Simulation summary

ScTiFeCo3 (P63/mmc) by PBE -> V/N 13.1 Å^3/atom
cubic Sn5Ge3 (P-43m), -2.4% (001) biaxial strain by PBE -> theoretical electronic band gap 0.00 eV
orthorhombic ZrTi7N4 (Amm2), uniaxial strain ε = -3% along [001] by PBEsol -> electronic density of states near the Fermi level (within about 0.4 eV) 0.533 states/eV per atom
PtCu3 (R-3m) by EAM (force field) -> V/N 12.3 Å^3/atom
orthorhombic Sn3SiO8 (Pmmm), +1% (010) biaxial strain by PET-OMat-S (machine-learned potential) -> strain-induced change in total energy 3.248 meV per atom, average of the two in-plane principal stresses (tension taken as positive) 4.411 GPa
Sn3Ge4Si3 (Cm) by MACE-MPA-0 (machine-learned potential) -> Debye temperature (elastic) 261.3 K
Bh CoPt by SevenNet-l3i5 (machine-learned potential) -> G_Hill 66.45 GPa, E_VRH 181.8 GPa, elastic constant C11 339.2 GPa, elastic constant C12 225.3 GPa, elastic constant C13 149.3 GPa, elastic constant C33 349.6 GPa; vs measured: CoPt (phase not stated): Young's modulus 196.13 GPa (tempered after quenching, partly ordered)
hexagonal Ta2CP (P63/mmc) by LDA -> V/N 13.0 Å^3/atom
SnS2 (P42/nmc) by PET-MAD-S 1.6+D3(BJ) (machine-learned potential) -> V/N 25.6 Å^3/atom
tetragonal WSe3 (P4/nmm) by LDA (remark: doubtful) -> electronic density of states near the Fermi level (within about 0.2 eV) 0.305 states/eV per atom
rhombohedral CdZnTe2 (R3m), -1.5% (0001) biaxial strain by bond-order (force field) -> lowest zone-center optical phonon frequency (negative if imaginary) 61.49 1/cm
HfW2N3 (I4/mmm) by PBE (remark: doubtful) -> electronic density of states near the Fermi level (within about 0.2 eV) 0.520 states/eV per atom
Na3As (Fm-3m) by optB88-vdW -> V/N 22.6 Å^3/atom; vs measured: Na3As (P63/mmc): volume 25.17 Å³/atom (diffraction)
tetragonal Na2Mn2AsSb (P4mm) by TPSS -> largest single-site spin moment (m_max) 3.536 Bohr magnetons
tetragonal Mg2CuZnS4 (P4mm) by PET-OMAD-S (machine-learned potential) (remark: without LO-TO splitting) -> highest optical phonon frequency at Γ 316 1/cm
orthorhombic HfW3Si4 (Pmm2) by PBEsol -> theoretical electronic band gap 0.00 eV
Mn3RhN (Pm-3m), +3.6% biaxial strain in the (001) plane by PBEsol (remark: doubtful) -> V/N 10.7 Å^3/atom
monoclinic W3TaSi5 (Cm) by SevenNet-l3i5 (machine-learned potential) (remark: without LO-TO splitting) -> highest optical phonon frequency at Γ 445 1/cm
orthorhombic AgAs2 (Pnnm) by LDA -> electronic density of states near the Fermi level (within about 0.2 eV) 0.257 states/eV per atom
ZrSn2S6 (C2/m), -2.25% biaxial strain in the (001) plane, other dimensions held by rev-vdW-DF2 -> hole conductivity effective mass (directional harmonic mean) 0.919 m0, strain-induced change in total energy 11.94 meV per atom, average of the two in-plane principal stresses (tension taken as positive) -3.679 GPa
AuCo2Sn (P-6m2), spins ferromagnetic by LAK -> net spin moment 0.73 Bohr magnetons per atom
α-quartz-type AlPO4 by PBEsol -> V/N 13.2 Å^3/atom; vs measured: volume 12.89 Å³/atom (diffraction)
tetragonal Ca2TiSnO6 (P4/mmm) by PBEsol -> V/N 12.2 Å^3/atom
tetragonal MgCuO2 (P4mm) by LDA -> V/N 12.2 Å^3/atom